Computed values

Q: What does r2SCAN meta-GGA give for Sc2SeS (P63/mmc)?
A: The volume is 18.9 Å³ per atom.

Q: What does r2SCAN+D3(BJ) give for Mg4Pd3In (P4/mmm)?
A: The volume is 16.7 Å³ per atom.

Task: estimate the GGA-PBEsol result for Al3PAs2 (P3m1) (at 6 GPa).
Answer: volume 20.6 Å³ per atom

Task: estimate the r2SCAN+rVV10 result for cubic Au1 Cu1 Hf1 In1 (#216).
Answer: volume 17.5 Å³ per atom

Task: estimate the vdW-DF-cx result for orthorhombic Ge2 Hf2 Nb1 Ta1 (#71).
Answer: volume 18.1 Å³ per atom

Q: What does vdW-DF3-opt2 give for Cu2SbPS8 (C2)?
A: The volume is 23.9 Å³ per atom.

Task: estimate the r2SCAN meta-GGA result for hexagonal Br1 H1 O1 Sr1 (#186).
Answer: volume 20.2 Å³ per atom

Task: estimate the AM05 result for MgSn2S2Se (Immm).
Answer: volume 22.9 Å³ per atom

Q: What does GGA-PBEsol give for trigonal O9 Sn1 Sr3 Ti2 (#164)?
A: The volume is 12.3 Å³ per atom.

Task: estimate the r2SCAN meta-GGA result for CsPbIrH6 (P3m1).
Answer: volume 15.7 Å³ per atom

Task: estimate the LAK result for tetragonal Ni2 Ru1 W1 (#123).
Answer: volume 13.0 Å³ per atom

Task: estimate the HSE06+D3(BJ) result for trigonal Nb1 S1 Se3 Sn1 (#156).
Answer: volume 21.3 Å³ per atom

Q: What does r2SCAN meta-GGA give for tetragonal Al2 Ga1 N3 (#119) (at 6 gigapascals)?
A: The volume is 10.5 Å³ per atom.

Q: What does SCAN+rVV10 give for scheelite-type zirconium orthosilicate (at 15 gigapascals)?
A: The volume is 9.3 Å³ per atom.
Experimentally, ZrSiO4 (I41/a) at ambient pressure has a volume of 10.09 Å³/atom (diffraction).

Q: What does r2SCAN meta-GGA give for tetragonal Al1 In4 N5 (#119)?
A: The volume is 14.4 Å³ per atom.

Task: estimate the SG4 result for In4BAs3Sb2 (R3m).
Answer: volume 27.6 Å³ per atom

Q: What does DFT-LDA give for rhombohedral Co1 O2 Pt1 (#166) (at 5 gigapascals)?
A: The volume is 9.7 Å³ per atom.

Q: What does r2SCAN meta-GGA give for monoclinic Cd1 Ga1 Se2 Te2 Tl1 (#5)?
A: The volume is 32.1 Å³ per atom.

Q: What does DFT-LDA give for orthorhombic Au1 K1 Na2 Se2 (#58)?
A: The volume is 24.7 Å³ per atom.

Q: What does optB88-vdW give for CsAuCdTe2 (Cmme)?
A: The volume is 37.6 Å³ per atom.

Task: estimate the r2SCAN meta-GGA result for trigonal Cd1 Pb4 S6 Sn1 (#164).
Answer: volume 25.2 Å³ per atom

Q: What does GGA-PBEsol give for CuGaTe2 (R-3m)?
A: The volume is 21.8 Å³ per atom.

Q: What does GGA-PBEsol give for Pt2AuCu5 (I4/mmm)?
A: The volume is 13.1 Å³ per atom.

Task: estimate the r2SCAN+rVV10 result for orthorhombic Al3 In1 P3 Sb1 (#25) (ε_biax = -1.5% in the (001) plane).
Answer: volume 23.3 Å³ per atom

Q: What does r2SCAN meta-GGA give for orthorhombic Au1 Cs1 K1 P1 (#40)?
A: The volume is 32.1 Å³ per atom.

Task: estimate the GGA-PBEsol result for rock-salt tantalum monocarbide (#225).
Answer: volume 11.0 Å³ per atom
Experiment gives it a volume of 11.04 Å³/atom (diffraction).

Q: What does GGA-PBEsol give for monoclinic Al1 Ga1 In3 Sb5 (#8)?
A: The volume is 32.2 Å³ per atom.

Q: What does r2SCAN meta-GGA give for Bi2Ti4O11 (C2/m) (+1% biaxial strain in the (001) plane)?
A: The volume is 12.3 Å³ per atom.
In experiments on unstrained Bi2Ti4O11 (C2/m), the volume is 12.24 Å³/atom (diffraction).

Task: estimate the GGA-PBEsol result for CaMg2CdO4 (Cmmm).
Answer: volume 11.6 Å³ per atom

Q: What does HSE12 give for tetragonal In1 N1 Sc2 Y1 (#123)?
A: The volume is 19.1 Å³ per atom.

Q: What does SevenNet-l3i5+D3(BJ) (machine-learned potential) give for Zr3S2Se4 (R3) (at 1 GPa)?
A: The volume is 23.3 Å³ per atom.

Task: estimate the optPBE-vdW result for tetragonal Ag2 Pb1 Te4 Zn1 (#121) (at 3 gigapascals).
Answer: volume 32.1 Å³ per atom